Computed values

crystal; space group; case; functional; average volume per atom [Å3/atom]; experiment
Na2Ti3Cl8; R-3m, No. 166; -; r2SCAN+U; 24.5; volume = 24.20 Å³/atom (diffraction)
ZrFe3CoP2; Pmn21, No. 31; -; r2SCAN meta-GGA; 12.6; -
Sm2MgSi2; P4/mbm, No. 127; -; r2SCAN meta-GGA; 23.0; -
BaSiB2O6; P1; -; r2SCAN meta-GGA; 11.0; -
K2Fe(CN)4; P4/m, No. 83; -; r2SCAN meta-GGA; 33.9; -
NaRhPb4; I4/mcm; -; r2SCAN meta-GGA; 27.0; -
MnFe2S4; I-4, No. 82; -; r2SCAN meta-GGA; 21.3; -
orthorhombic CaHfO3; Pnma, No. 62; -; r2SCANh; 12.6; -
Cs2MgHgF6; P4/mmm, No. 123; -; r2SCAN+rVV10; 16.5; -
ScRh3B2; P6/mmm; -; r2SCAN meta-GGA; 12.6; -
LiAlSiS4; I-4; -; DFT (PBE); 21.3; -
Co3Al3Cr2O12; P21, No. 4; -; r2SCAN+U; 9.5; -
BiCrO3; Fd-3m; -; r2SCAN+U; 12.4; BiCrO3 (C2/c): volume = 11.77 Å³/atom (80 K, diffraction)
Cs3Co2O5; C2/m, No. 12; -; r2SCAN+U; 20.8; -
ZrRuSi; P-62m, No. 189; -; DFT (PBE); 16.0; volume = 15.78 Å³/atom (diffraction)
LaPd2Al2; P4/nmm, No. 129; -; DFT (PBEsol); 19.2; -
NaMgF3; Pnma; -; r2SCAN+rVV10; 10.9; volume = 11.29 Å³/atom (diffraction)
InSiSe3; R-3, No. 148; -; r2SCAN+rVV10; 25.0; -
Li2TiVO4; P2/m, No. 10; -; r2SCAN+U; 9.1; -
Be3SiB2; Pn-3m, No. 224; -; DFT (PBE); 8.6; -
MnWO5; P-1, No. 2; -; r2SCAN+rVV10; 10.3; -
TiFeH2; Cmmm; no spin; r2SCAN meta-GGA; 7.3; TiFeH2 (P2/m): volume = 7.78 Å³/atom (diffraction)
LiHS·H2O; Cmc21, No. 36; -; optB86b-vdW; 12.0; -
Na3Fe2O6; C2, No. 5; -; r2SCAN meta-GGA; 11.2; -
KHSO4; P21/c, No. 14; -; r2SCAN+rVV10; 13.0; KHSO4 (Pbca): volume = 13.96 Å³/atom (294 K, diffraction)
NaYF4; I41/amd, No. 141; -; HSE06 hybrid DFT; 13.2; -
Mn5RhPd2; R-3m, No. 166; -; r2SCAN meta-GGA; 14.7; -
ScNbAl6; P4/mmm, No. 123; -; r2SCAN meta-GGA; 16.6; -
BaSrIrH5; P-4m2, No. 115; -; r2SCAN meta-GGA; 15.2; -
LaCo4Si4; I4/m, No. 87; -; DFT (PBE); 14.4; -
CsPtF6; R-3m, No. 166; -; r2SCAN meta-GGA; 18.5; -
AgHgSCl; Pbam; -; r2SCAN+D3; 24.1; -